DFT-r2SCAN gives xenotime TmPO4 a mean net atomic charge of Tm from Bader analysis of 2.31 e, a mean net atomic charge of P from Bader analysis of 3.89 e and a mean net atomic charge of O from Bader analysis of -1.55 e.

DFT-r2SCAN gives Mg4Pd15Cu (space group #123) an interband ε2 at 3 eV of 10 and an interband ε2 at 5 eV of 4.9.

r²SCAN+U predicts that Ba3MnRu2O9 (space group #164) has a mean atoms-in-molecules (AIM) basin volume for Ba of 20.9 Å^3, a mean atoms-in-molecules (AIM) basin volume for Mn of 9.0 Å^3, a mean atoms-in-molecules (AIM) basin volume for Ru of 9.8 Å^3 and a mean atoms-in-molecules (AIM) basin volume for O of 12.0 Å^3.

DFT-r2SCAN gives Y3Pt2Ga7 (space group #65) a colour parameter L* of 81, a color coordinate a* of -1, a colour coordinate b* of 6 and a CIELAB chroma C* of 6.

r²SCAN+U+rVV10 predicts that MnVCl6 (space group P1) has a shortest V–Cl distance of 2.29 angstrom and a shortest Mn–Cl distance of 2.33 angstrom.

r²SCAN+U predicts that Cu8Fe2O5(PO4)4 (space group #5) has a hole effective mass along b of 11 m0.

DFT-r2SCAN gives La5Al2Sn5 (space group #12) a volume-specific absorption cross-section σ_abs/V of a small sphere in H₂O (400–700 nm) of 16 μm²/μm³ and a volume-specific absorption cross-section σ_abs/V of a small sphere in H₂O (700–1350 nm) of 5.3 μm²/μm³.

Measurements on BaCu2(AsO4)2 (P21/c) find a volume of 13.88 Å³/atom (diffraction). DFT-r2SCAN gives BaCu2(AsO4)2 (space group P-1) an average volume per atom of 14.8 Å³ per atom.

r²SCAN+rVV10 gives C12H12N2O7 (space group #18) an electron effective mass of 2.80 m0.

DFT-r2SCAN gives Sr3Cu4Au2 (space group #12) an E_f of -0.33 eV per atom.

DFT-r2SCAN gives Dy2Pd2Pb (space group P4/mbm) a principal EFG component Vzz at the Pd site of 11.3 ×10²¹ V/m², a η of the EFG at Pd of 0.29, a size of the Pd NMR quadrupolar coupling CQ of 181 MHz, a highest ν_NQR(Pd) of 53.4 MHz, a principal EFG component Vzz at the Pb site of 21.0 ×10²¹ V/m² and a η of the EFG at Pb of 0.00.

DFT-r2SCAN gives TiMoB2 (space group #38) a real part of the dielectric function at 633 nm of -0.18 and an ε″(633 nm) of 22.